Computed values

1. Ta<sub>3</sub>V<sub>3</sub>Rh<sub>2</sub> (space group Pmm2, orthorhombic): r²SCAN volume 15.3 Å³/atom
2. V2MoCr8 (space group C2/m): r²SCAN volume 13.2 Å³/atom
3. Mn<sub>2</sub>GaSe<sub>4</sub> (space group Fd-3m, cubic): r²SCAN volume 22.2 Å³/atom
4. TiAu<sub>4</sub>Zn<sub>3</sub> (space group P4/mmm, tetragonal): r²SCAN volume 16.0 Å³/atom
5. SrEuI<sub>4</sub> (space group P2/m, monoclinic): r²SCAN+rVV10 volume 44.6 Å³/atom
6. ordered ZrBr<sub>1.5</sub>Cl<sub>0.5</sub> (space group Pmn2<sub>1</sub>, orthorhombic): r²SCAN+rVV10 volume 25.1 Å³/atom
7. BaLaPt4Ge4 (space group Pm): r²SCAN volume 20.2 Å³/atom
8. Ca<sub>3</sub>Mg<sub>2</sub>Ag (space group Cmmm, orthorhombic): r²SCAN volume 29.0 Å³/atom
9. CBrF<sub>3</sub> (space group P2<sub>1</sub>/c, monoclinic): r²SCAN+rVV10 volume 16.8 Å³/atom [observed: volume 17.63 Å³/atom (2 K, diffraction)]
10. cubic VMoCr2 (space group F-43m, #216): r²SCAN volume 13.6 Å³/atom
11. SmScSe<sub>3</sub> (space group Cmcm, orthorhombic): r²SCAN volume 24.2 Å³/atom
12. Hf<sub>2</sub>Ru<sub>3</sub>In (space group P4/mmm, tetragonal): r²SCAN volume 16.7 Å³/atom
13. Ti<sub>2</sub>Ni<sub>5</sub>Pt (space group Pbam, orthorhombic): r²SCAN volume 12.1 Å³/atom
14. RuRhPd2 (space group R3m): r²SCAN volume 14.3 Å³/atom
15. La<sub>4</sub>Au<sub>3</sub>Al (space group Pmm2, orthorhombic): r²SCAN volume 28.1 Å³/atom
16. TlPuO(AsO4) (space group C2/c): r²SCAN volume 16.8 Å³/atom
17. Th2Fe17H3 (space group R-3m): r²SCAN volume 12.4 Å³/atom
18. La3Rh7Sb4 (space group C2/m): r²SCAN volume 20.3 Å³/atom
19. Y<sub>5</sub>Ga<sub>2</sub>Ge (space group I4/mcm, tetragonal): r²SCAN volume 25.4 Å³/atom
20. ordered Cs<sub>0.5</sub>Na<sub>0.5</sub>TlCl<sub>2</sub> (space group Imma, orthorhombic): r²SCAN+rVV10 volume 32.3 Å³/atom
21. C<sub>18</sub>H<sub>14</sub>ClNO<sub>3</sub> (space group P2<sub>1</sub>, monoclinic): r²SCAN+rVV10 volume 9.7 Å³/atom
22. C<sub>6</sub>H<sub>10</sub>N<sub>8</sub>O<sub>12</sub>Sr (space group C2/c, monoclinic): r²SCAN+rVV10 volume 9.7 Å³/atom [observed: volume 10.32 Å³/atom (296 K, diffraction)]
23. La<sub>2</sub>CuPdO<sub>6</sub> (space group R-3, rhombohedral): r²SCAN volume 12.2 Å³/atom
24. Sc<sub>12</sub>Co<sub>6</sub>In (space group Im-3, cubic): r²SCAN volume 19.1 Å³/atom
25. Cu<sub>5</sub>SeS<sub>2</sub> (space group I4/mmm, tetragonal): r²SCAN+rVV10 volume 15.5 Å³/atom
26. KPbMoF<sub>6</sub> (space group P-31c, trigonal): r²SCAN+U volume 18.1 Å³/atom
27. Y<sub>4</sub>HfCo<sub>5</sub> (space group P4/mmm, tetragonal): r²SCAN volume 18.6 Å³/atom
28. La<sub>2</sub>CuNpS<sub>5</sub> (space group Cmc2<sub>1</sub>, orthorhombic): r²SCAN volume 22.6 Å³/atom
29. Zr<sub>6</sub>Ga<sub>2</sub>C (space group P2<sub>1</sub>/c, monoclinic): r²SCAN volume 19.8 Å³/atom
30. Sr<sub>3</sub>Pd<sub>3</sub>Zn (space group Cmcm, orthorhombic): r²SCAN volume 25.0 Å³/atom
31. Rh5AuAl4 (space group P4/mmm): r²SCAN volume 13.7 Å³/atom
32. CaCo<sub>4</sub>Zn<sub>8</sub> (space group I4/mmm, tetragonal): r²SCAN volume 14.1 Å³/atom